Calculated properties

crystal  space group  system  functional  remark  result  experiment
BaSrO$_{2}$  #123  -  DFT (r2SCAN)  -  incompressibility 83 GPa  -
Bi$_{2}$Pd  #225  Mg-for-Bi substitution, site fraction 1/16  hybrid DFT (HSE06)  doubtful  substitutional energy -0.46 eV  -
γ-InSe  #160  2D sheet, 1 layer thick  HSE06+D3  -  conduction band minimum below the vacuum level 4.10 eV  InSe (layered, R3m): electron affinity = 4.45 eV (few layers)
hexagonal Gd$_{2}$O$_{2}$S  #164  -  PBEsol+SOC  -  largest local spin magnetic moment μ$_{spin}$ 6.736 Bohr magnetons; magnitude of the largest atomic orbital magnetic moment 0.018 Bohr magnetons  ordered moment = 6.78 μB (powder, for Gd, 1.8 K, magnetisation plateau above 12 T)
(11$\bar{2}$0)-oriented GaB$_{3}$N$_{3}$P surface  #156  d$_{slab}$ = 7.2 Å  hybrid DFT (HSE06)  -  computed direct gap E$_{g}$,dir 1.610 eV  -
CsLiCuAgBr$_{4}$  #5  -  MACE-MPA-0+D3(BJ) (machine-learned potential)  -  E$_{f}$ -1.16 eV per atom  -
(11$\bar{2}$0)-oriented V$_{6}$Mo surface  #148  d$_{slab}$ = 11.1 Å  DFT (r2SCAN)  -  surface energy 3.09 J/m²  -
Co2AlSi2  P-3m1  Pt substituting for Al, 1 in 6  r2SCAN+rVV10  doubtful: it includes the strain energy of another functional's geometry  substitutional energy 1.77 eV  -